CrRh₂ [I4/mmm] by DFT-r2SCAN => average DOS within approximately ±0.2 eV of the Fermi level 0.938 states/eV per atom, mean Fermi speed 4.583 10⁵ m/s, Hill shear modulus 141.9 GPa, Young's modulus (Voigt–Reuss–Hill average) 363.1 GPa, elastic constant C11 530.5 GPa, elastic constant C12 107.4 GPa
Co₄ZnGaN₂ [P-6m2] by DFT-PBEsol => average DOS within approximately ±0.2 eV of the Fermi level 0.507 states/eV per atom
FeNiCu₂ [I-4m2] by DFT (LDA) => average DOS within approximately ±0.2 eV of the Fermi level 0.833 states/eV per atom, mean Fermi speed 2.747 10⁵ m/s, spin polarisation in the vicinity of the Fermi level -61.54 %, Hill shear modulus 77.29 GPa, Young's modulus (Voigt–Reuss–Hill average) 206.7 GPa, elastic constant C11 264.3 GPa
Pt₂NiPdGe₂ [P-4m2] by DFT-r2SCAN => average DOS within approximately ±0.2 eV of the Fermi level 0.173 states/eV per atom
Lu3ScGe4 [Cm] by TASK => average DOS within approximately ±0.2 eV of the Fermi level 0.371 states/eV per atom
MoNi₅Al₄ [P4/mmm], +1.5% (001) biaxial strain, out-of-plane dimension fixed by MVS => average DOS within approximately ±0.2 eV of the Fermi level 0.625 states/eV per atom
SnV2S5Te [P3m1], +1.5% biaxial strain in the (0001) plane, other dimensions held by DFT-r2SCAN => average DOS within approximately ±0.2 eV of the Fermi level 0.168 states/eV per atom, spin polarisation in the vicinity of the Fermi level 80.14 %, highest spin moment of any atom 1.307 μ_B
CoPdSi₄ [R-3m], at the lattice parameters of RuPdSi₄ by HSE03 => average DOS within approximately ±0.2 eV of the Fermi level 0.165 states/eV per atom
TlPtBiO₆ [P312], +1.6% (10-10) biaxial strain, out-of-plane dimension fixed by SOGGA => average DOS within approximately ±0.2 eV of the Fermi level 0.212 states/eV per atom, ΔE vs. the undeformed cell 4.753 meV atom⁻¹, average in-plane stress (tensile positive) 3.896 GPa
Co5Ni [Cmmm] by DFT (LDA) => average DOS within approximately ±0.2 eV of the Fermi level 1.202 states/eV per atom, spin polarisation in the vicinity of the Fermi level -71.95 %, highest spin moment of any atom 1.602 μ_B
2H-VS2 [P63/mmc] by DFT (LDA) => average DOS within approximately ±0.2 eV of the Fermi level 0.966 states/eV per atom, highest spin moment of any atom 0.000 μ_B
TaNb₃Pd₂Si₄ [Cm] by r²SCAN+rVV10 => average DOS within approximately ±0.2 eV of the Fermi level 0.287 states/eV per atom
HfSe₂ (hafnium diselenide) [P6₃/mmc] by WC => average DOS within approximately ±0.2 eV of the Fermi level 0.180 states/eV per atom
Nb2Pd4InGa [Pmmm], +6.75% shear strain between [001] and [100] by DFT-HSE06 => average DOS within approximately ±0.2 eV of the Fermi level 0.505 states/eV per atom, ΔE vs. the undeformed cell 21.19 meV atom⁻¹, shear stress component 6.270 GPa
PTe [Cmcm] by rev-vdW-DF2 => average DOS within approximately ±0.2 eV of the Fermi level 0.488 states/eV per atom
FePt6Ni [P4/mmm], +2% biaxial strain in the (001) plane, other dimensions held by SCAN+rVV10 => average DOS within approximately ±0.2 eV of the Fermi level 0.892 states/eV per atom, highest spin moment of any atom 3.552 μ_B
Ti₂Br₃ClI₂ [Pm], [001]–[010] shear strain: +1.5% by rev-vdW-DF2 => average DOS within approximately ±0.2 eV of the Fermi level 0.758 states/eV per atom, ΔE vs. the undeformed cell 0.136 meV atom⁻¹, shear stress component 0.100 GPa
VFe₂ [I4/mmm] by DFT-r2SCAN (remark: doubtful) => average DOS within approximately ±0.2 eV of the Fermi level 0.433 states/eV per atom, mean Fermi speed 4.345 10⁵ m/s, spin polarisation in the vicinity of the Fermi level 1.76 %, highest spin moment of any atom 2.586 μ_B
FeCo₅Al₄ [P4/mmm], P = 15 GPa by DFT-r2SCAN => average DOS within approximately ±0.2 eV of the Fermi level 0.249 states/eV per atom, spin polarisation in the vicinity of the Fermi level 53.45 %, highest spin moment of any atom 2.942 μ_B
A15 Nb₃Pt [Pm-3n], under biaxial strain of -3% in the (110) plane by DFT-PBEsol => average DOS within approximately ±0.2 eV of the Fermi level 1.153 states/eV per atom, ΔE vs. the undeformed cell 34.39 meV atom⁻¹, average in-plane stress (tensile positive) -11.39 GPa
CuFeS2 [P-4m2], on the lattice of CuAlS2 by WC => average DOS within approximately ±0.2 eV of the Fermi level 1.077 states/eV per atom, mean Fermi speed 1.967 10⁵ m/s, spin polarisation in the vicinity of the Fermi level -45.00 %, highest spin moment of any atom 3.323 μ_B; vs lab value: unstrained CuFeS2 (chalcopyrite, tetragonal, I-42d): ordered moment 3.57 μB (for Fe, 4.2 K, powder neutron diffraction)
Ti₃Sn [Pm-3m], [110]–[001] shear strain: +1.12% by DFT (LDA) => average DOS within approximately ±0.2 eV of the Fermi level 1.470 states/eV per atom, ΔE vs. the undeformed cell 0.613 meV atom⁻¹, shear stress component 1.035 GPa
Ta₂VS₂Se₄ [P3m1] by mBEEF (remark: doubtful: the cells may be in different spin or electronic states, so their differences needn't come from the stated change) => average DOS within approximately ±0.2 eV of the Fermi level 0.575 states/eV per atom, spin polarisation in the vicinity of the Fermi level 11.12 %
U₂NiZnSn₂ [P-6m2], under biaxial strain of +2% in the (0001) plane by DFT-r2SCAN => average DOS within approximately ±0.2 eV of the Fermi level 0.797 states/eV per atom, spin polarisation in the vicinity of the Fermi level 40.33 %, highest spin moment of any atom 2.913 μ_B, ΔE vs. the undeformed cell 7.628 meV atom⁻¹, average in-plane stress (tensile positive) 3.198 GPa
Zr₂TiWSi₄ [Pm] by DFT-PBEsol => average DOS within approximately ±0.2 eV of the Fermi level 0.536 states/eV per atom
Zr₂FeIr₂CoAl₂ [P-4m2], uniaxial [001] strain of +1% by DFT-r2SCAN => average DOS within approximately ±0.2 eV of the Fermi level 0.181 states/eV per atom, spin polarisation in the vicinity of the Fermi level 52.02 %, highest spin moment of any atom 1.406 μ_B, ΔE vs. the undeformed cell 1.141 meV atom⁻¹, applied uniaxial stress (σ > 0 for tension) 2.241 GPa
RhCo6Pt [P-6m2] by DFT-r2SCAN => average DOS within approximately ±0.2 eV of the Fermi level 0.739 states/eV per atom, spin polarisation in the vicinity of the Fermi level -60.15 %, Hill shear modulus 85.57 GPa, Young's modulus (Voigt–Reuss–Hill average) 228.3 GPa, elastic constant C11 334.0 GPa, elastic constant C12 193.9 GPa
Ba₂Mn₂Rh₂As₃P [C2], P = 3 GPa by DFT-PBEsol => average DOS within approximately ±0.2 eV of the Fermi level 0.548 states/eV per atom
cubic perovskite CaNbO3 [Pm-3m] by optB88-vdW => average DOS within approximately ±0.2 eV of the Fermi level 0.248 states/eV per atom
Hf4AuHgC2 [P-6m2] by DFT-r2SCAN => average DOS within approximately ±0.2 eV of the Fermi level 0.464 states/eV per atom
BaCaNb₂O₆ [P4/mmm] by v2-sregTM => average DOS within approximately ±0.2 eV of the Fermi level 0.259 states/eV per atom
Hf₂Zr₂C₃O [R-3m], P = 10 GPa by DFT-r2SCAN => average DOS within approximately ±0.2 eV of the Fermi level 0.276 states/eV per atom